First-principles data

Formula & Space group & Case & Method & Remark & Result & experiment \\
\hline
PtCoO$_{2}$ delafossite & - & -1.2% biaxial strain in the (0001) plane & PBEsol & - & mean atomic volume 9.9 Å^3/atom & - \\
orthorhombic chromium sulfur bromide & Pmmn, no. 59 & - & rVV10+SOC & - & maximum site-projected spin moment 2.902 μB; maximum on-site orbital magnetic moment (absolute value) 0.012 μB & ordered moment = 3.09 μB (orthorhombic FeOCl-type, for Cr, 1.8 K, neutron powder diffraction) \\
rhombohedral RuAuF$_{6}$ & R$\bar{3}$, no. 148 & - & MACE-MPA-0 (machine-learned potential) & not the ground state & mean atomic volume 15.6 Å^3/atom & - \\
orthorhombic Ta$_{4}$Au & Fmmm, no. 69 & -1% biaxial strain in the (010) plane & HSE06 & - & mean atomic volume 17.7 Å^3/atom & - \\
trigonal SrCd$_{2}$O$_{3}$ & P$\bar{3}$m1, no. 164 & - & WC & - & mean atomic volume 14.0 Å^3/atom & - \\
monoclinic wolframite scandium niobate & - & - & r²SCAN & without LO-TO splitting & maximum zone-center phonon frequency (no LO-TO splitting) 821 cm-1 & - \\
Sc2O3 & R-3 & - & r²SCAN & - & calculated minimum direct energy gap 4.668 eV & Sc2O3 (Ia-3): band gap = 5.9 eV (single crystal) \\
trigonal Sc$_{3}$YAl$_{2}$N$_{6}$ & P$\bar{3}$m1, no. 164 & - & r²SCAN & - & ΔE$_{f}$ -1.80 eV/atom & - \\